We ran PET-OMat-S (machine-learned potential) on W2CoPt (space group Pmm2) and found that its mean atomic volume is 14.5 A^3/atom.
We ran MS2 on HfTiSi₂O₈ (space group I4̄m2) and found that its mean atomic volume is 10.2 A^3/atom.
When TaVSe₅ (space group I4mm) is calculated with PBEsol, the mean atomic volume is 36.2 A^3/atom.
We ran CHGNet 0.3.0 (machine-learned potential) on Nb₃N₅ (space group Cmcm) (uniaxial strain ∥ [100]: +3.6%) and found that its mean atomic volume is 13.4 A^3/atom.
When HfTi₂Si₃ (space group Cmmm) is calculated with PET-OMAD-S (machine-learned potential), the mean atomic volume is 15.3 A^3/atom.
When HfSiC2 (space group P63mc) is calculated with WC, the mean atomic volume is 13.1 A^3/atom.
We ran PBEsol on Li2TaNbO6 (space group Fm-3m) (at 2.5 GPa) and found that its mean atomic volume is 12.0 A^3/atom.
When cubic perovskite barium titanate is calculated with PW91, the mean atomic volume is 13.1 A^3/atom. Experiment gives it a volume of 12.87 Å³/atom (diffraction).
When CdZnTe₂ (space group P4̄m2) is calculated with AM05, the mean atomic volume is 32.1 A^3/atom.
We ran GFN1-xTB (tight binding) on 2H-WSSe (space group P63mc) and found that its mean atomic volume is 17.8 A^3/atom.
When rock-salt boron phosphide is calculated with GFN1-xTB (tight binding), the mean atomic volume is 10.6 A^3/atom. Experimentally, BP (F-43m) has a volume of 11.68 Å³/atom (diffraction).
We ran PBE on Sr₂RuNbO₆ (space group P4/mmm) and found that its mean atomic volume is 13.0 A^3/atom.
When Ga3As2Sb (space group P3m1) is calculated with PBEsol, the mean atomic volume is 24.9 A^3/atom.
When SnGeO₄ (space group P321) is calculated with rigid-ion Morse (force field), the mean atomic volume is 23.1 A^3/atom.
We ran r²SCAN+D3(BJ) on TaSnS₄ (space group P6̄m2) and found that its mean atomic volume is 21.0 A^3/atom.
We ran PBE+D3(BJ) on Cd₂BiPTe₆ (space group P31m) and found that its mean atomic volume is 29.6 A^3/atom.
We ran rVV10 on W2Se3Te (space group Imm2) (Imm2 order with 29% unlike pairs) and found that its mean atomic volume is 22.7 A^3/atom.
When MgZnSSe (space group P3m1) (biaxially strained by +2.4% in the (0001) plane) is calculated with MACE-MPA-0 (machine-learned potential), the mean atomic volume is 24.2 A^3/atom.
We ran MACE-MPA-0 (machine-learned potential) on HfTiNi2Si4 (space group Pm) (-1% uniaxial strain along [100]) and found that its mean atomic volume is 14.2 A^3/atom.
When BiSbSe3 (space group Cm) is calculated with LDA, the mean atomic volume is 26.2 A^3/atom.
When CoNiRuAl (space group I-4m2) is calculated with PBEsol, the mean atomic volume is 11.9 A^3/atom.
We ran r2SCAN on HgZn5Se6 (space group Pm) and found that its mean atomic volume is 23.8 A^3/atom.
When KBe2BO3F2 (space group R-3c) (-1.2% uniaxial strain along [0001]) is calculated with PET-OMat-S (machine-learned potential), the mean atomic volume is 12.3 A^3/atom. Experimentally, unstrained KBe2BO3F2 (R-3c) has a volume of 11.77 Å³/atom (298 K, diffraction).
We ran MACE-MPA-0 (machine-learned potential) on Ir2Cu (space group I4/mcm) and found that its mean atomic volume is 13.7 A^3/atom.